Simulation summary

- BaSrPb2O6 (I-42m): HSE06 volumetric mass density 8.114 g cm⁻³, average nearest-neighbour interatomic distance 2.257 Å, unit cell dimension a 5.908 Å, cell parameter along the c axis 8.623 Å, mean interatomic distance between barium and its 8 nearest neighbouring atoms 2.858 Å, mean interatomic distance between strontium and its 8 nearest neighbouring atoms 2.772 Å
- In2O3 (P63/mmc): TPSS atomic volume 14 A^3/atom; vs experiment: In2O3 (R-3c): volume 12.61 Å³/atom (diffraction)
- orthorhombic Ag2NiSnS4 (silver nickel tin sulfide) (Fmm2, orthorhombic): HSE06 atomic volume 23 A^3/atom
- rhombohedral ZnAlSbTe (R3m, rhombohedral): PET-OMat-S (machine-learned potential) Hill-averaged shear modulus GH 25.77 GPa, Young's modulus E in the Hill approximation 65.05 GPa, elastic stiffness constant C11 83.28 GPa, elastic stiffness constant C12 28.80 GPa, elastic stiffness constant C13 23.21 GPa, elastic stiffness constant C33 93.73 GPa
- tetragonal Mn-Pt-Pd compound Mn2PtPd (P4/mmm, tetragonal): HSE06 (remark: not the ground state) elastic stiffness constant C13 125.5 GPa, elastic stiffness constant C33 151.0 GPa, elastic stiffness constant C44 88.33 GPa, largest local spin magnetic moment μ_spin 4.398 μB, VRH Poisson's ratio 0.330, longitudinal sound velocity vl (polycrystalline) 4.326 km/s; vs experiment: ordered moment 4.093 μB (L1_0 (CuAu-I type), Pt/Pd disordered, for Mn, 296 K, neutron powder diffraction)
- triclinic Ta-Mo compound Ta5Mo (P-1, triclinic): PBEsol calculated Eg 0.0 eV
- orthorhombic Sr-Cu-Al compound Sr2Cu2Al (Immm, orthorhombic): PBEsol volumetric mass density 4.574 g cm⁻³, average nearest-neighbour interatomic distance 2.792 Å, unit cell dimension a 4.319 Å, cell parameter along the b axis 5.840 Å, cell parameter along the c axis 9.480 Å, mean bond length between the Cu site and its 10 nearest neighbours 3.029 Å
- hexagonal Mg-Ir-Rh-In compound Mg3Ir2RhIn3 (P-62m, hexagonal): PBEsol (remark: without LO-TO splitting) highest optical phonon frequency at Γ 306 1/cm